Calculated properties

Q: What does band alignment in G0W0 (on r2SCAN's bands) give for TiNb2MoO10 (001) (P2_1)?
A: The E_vac − E_VBM at the G0W0 level is 9.19 eV and the electron affinity χ of the lowest-energy surface from G_0W_0 is 6.08 eV.

Task: estimate the band alignment in G0W0 (on r2SCAN's bands) result for NaYP2S6 (001) (C2).
Answer: E_vac − E_VBM at the G0W0 level 8.05 eV and electron affinity χ of the lowest-energy surface from G_0W_0 3.86 eV

In experiments on CdTe (cubic, F-43m), the electron affinity is 4.28 eV. In experiments on CdTe (phase not stated), the ionisation energy is 5.78 eV (photothreshold).
Task: estimate the band alignment in G0W0 (on r2SCAN's bands) result for wurtzite cadmium(II) telluride (10-10) (P6_3mc).
Answer: E_vac − E_VBM at the G0W0 level 6.32 eV and electron affinity χ of the lowest-energy surface from G_0W_0 4.47 eV

Task: estimate the band alignment in G0W0 (on r2SCAN's bands) result for the (0001) surface plane of cadmium dichloride (CdCl2) (R-3m).
Answer: E_vac − E_VBM at the G0W0 level 9.77 eV and electron affinity χ of the lowest-energy surface from G_0W_0 3.82 eV

Q: What does band alignment in G0W0 (on r2SCAN's bands) give for the (11-20) surface of SnGe4O(AsO4)6 (R-3)?
A: The E_vac − E_VBM at the G0W0 level is 11.32 eV and the electron affinity χ of the lowest-energy surface from G_0W_0 is 5.29 eV.

Task: estimate the band alignment in G0W0 (on r2SCAN's bands) result for CsYAl2Sb2Te2 (0001) (P-3m1).
Answer: E_vac − E_VBM at the G0W0 level 2.06 eV and electron affinity χ of the lowest-energy surface from G_0W_0 0.46 eV

Q: What does band alignment in G0W0 (on r2SCAN's bands) give for CdZn7P16 (010) (Pc)?
A: The E_vac − E_VBM at the G0W0 level is 5.29 eV and the electron affinity χ of the lowest-energy surface from G_0W_0 is 3.19 eV.

Task: estimate the band alignment in G0W0 (on r2SCAN's bands) result for NaPtAsS2 (001) (P2_1) (against: InP).
Answer: E_vac − E_VBM at the G0W0 level 5.33 eV, electron affinity χ at the G_0W_0 level 2.67 eV, G₀W₀ CBO vs. InP at the lowest-energy facet 1.86 eV, G0W0 valence band offset (hole barrier) from InP at the most stable surface -0.65 eV and limiting band-offset barrier for carriers from InP (G₀W₀) -0.65 eV

Q: What does band alignment in G0W0 (on r2SCAN's bands) give for the (101) surface plane of indium(II) oxide (InO) (I4/mmm)?
A: The E_vac − E_VBM at the G0W0 level is 6.10 eV and the electron affinity χ of the lowest-energy surface from G_0W_0 is 4.29 eV.

Q: What does band alignment in G0W0 (on r2SCAN's bands) give for the (010) surface plane of InO(NO3) (Pcca)?
A: The E_vac − E_VBM at the G0W0 level is 10.76 eV and the electron affinity χ of the lowest-energy surface from G_0W_0 is 6.37 eV.

Measurements on the (110) surface of InP (F-43m) find an ionisation energy of 5.85 eV ((110) face, photoemission) and an electron affinity of 4.4 eV ((110) face, derived from the photoelectric threshold).
Task: estimate the band alignment in G0W0 (on r2SCAN's bands) result for zinc-blende indium monophosphide (110) (F-43m).
Answer: E_vac − E_VBM at the G0W0 level 5.98 eV and electron affinity χ of the lowest-energy surface from G_0W_0 4.54 eV

Task: estimate the band alignment in G0W0 (on r2SCAN's bands) result for Sr2TeBr2 (11-20) (P-3m1).
Answer: E_vac − E_VBM at the G0W0 level 6.39 eV and electron affinity χ at the G_0W_0 level 1.53 eV

Task: estimate the band alignment in G0W0 (on r2SCAN's bands) result for Cs2RbAl2AsSe3 (101) (Pnma).
Answer: E_vac − E_VBM at the G0W0 level 3.93 eV and electron affinity χ of the lowest-energy surface from G_0W_0 0.57 eV

Task: estimate the band alignment in G0W0 (on r2SCAN's bands) result for Ga2AlS4 (0001) (P-3m1).
Answer: E_vac − E_VBM at the G0W0 level 8.65 eV and electron affinity χ of the lowest-energy surface from G_0W_0 5.67 eV

Task: estimate the band alignment in G0W0 (on r2SCAN's bands) result for KNaGa2Te4 (111) (C2/c) (against: water) (remark: a learned potential puts a cut that couldn't be used 0.07 J/m² lower).
Answer: E_vac − E_VBM at the G0W0 level 5.74 eV, electron affinity χ at the G_0W_0 level 3.34 eV, CBM energy above the H⁺/H₂ redox level at pH 7 (G₀W₀) 0.68 eV, E(O2/H2O) − E_VBM (G0W0, pH 7) 0.49 eV and limiting overpotential available for splitting neutral water at the most stable facet from one-shot GW 0.49 eV

Q: What does band alignment in G0W0 (on r2SCAN's bands) give for BaGeN2 (010) (Cmce) (against: water)?
A: The E_vac − E_VBM at the G0W0 level is 2.97 eV, the electron affinity χ at the G_0W_0 level is -0.73 eV, the CBM energy above the H⁺/H₂ redox level at pH 7 (G₀W₀) is 4.76 eV, the E(O2/H2O) − E_VBM (G0W0, pH 7) is -2.29 eV and the limiting overpotential available for splitting neutral water at the most stable facet from one-shot GW is -2.29 eV.

Q: What does band alignment in G0W0 (on r2SCAN's bands) give for Na2InGaGe4N8 (102) (P-4)?
A: The E_vac − E_VBM at the G0W0 level is 6.73 eV, the electron affinity χ at the G_0W_0 level is 3.76 eV, the CBM energy above the H⁺/H₂ redox level at pH 7 (G₀W₀) is 0.27 eV, the E(O2/H2O) − E_VBM (G0W0, pH 7) is 1.47 eV and the limiting overpotential available for splitting neutral water at the most stable facet from one-shot GW is 0.27 eV.

Q: What does band alignment in G0W0 (on r2SCAN's bands) give for the (001) surface of TiSnWO7 (P21/c)?
A: The E_vac − E_VBM at the G0W0 level is 9.62 eV and the electron affinity χ of the lowest-energy surface from G_0W_0 is 6.59 eV.

Q: What does band alignment in G0W0 (on r2SCAN's bands) give for K7BaSbTe3 (101) (Immm)?
A: The E_vac − E_VBM at the G0W0 level is 3.48 eV.

Q: What does band alignment in G0W0 (on r2SCAN's bands) give for NaTlTa2O7 (010) (Imma) (remark: a learned potential puts a cut that couldn't be used 0.23 J/m² lower)?
A: The E_vac − E_VBM at the G0W0 level is 8.08 eV and the electron affinity χ of the lowest-energy surface from G_0W_0 is 5.30 eV.

Task: estimate the band alignment in G0W0 (on r2SCAN's bands) result for MgHgO2 (01-12) (R-3m).
Answer: E_vac − E_VBM at the G0W0 level 7.20 eV

Experimentally, the (100) surface of Si (Fd-3m) has an ionisation energy of 5.3 eV (diamond, single crystal, (100) face, clean 2x1 reconstructed surface) and an electron affinity of 3.83 eV ((100) face, angle-resolved UPS).
Task: estimate the band alignment in G0W0 (on r2SCAN's bands) result for the (100) surface of diamond cubic Si (Fd-3m).
Answer: E_vac − E_VBM at the G0W0 level 5.80 eV and electron affinity χ of the lowest-energy surface from G_0W_0 4.48 eV

Task: estimate the band alignment in G0W0 (on r2SCAN's bands) result for the (001) surface plane of SnVO3(PO4) (P-1) (remark: about 0.9 eV more on a face of like energy).
Answer: E_vac − E_VBM at the G0W0 level 10.11 eV and electron affinity χ of the lowest-energy surface from G_0W_0 3.91 eV

Q: What does band alignment in G0W0 (on r2SCAN's bands) give for the (010) surface of Cs6Li5AlAs2Te2Se2 (Ibam)?
A: The E_vac − E_VBM at the G0W0 level is 2.56 eV and the electron affinity χ of the lowest-energy surface from G_0W_0 is -0.40 eV.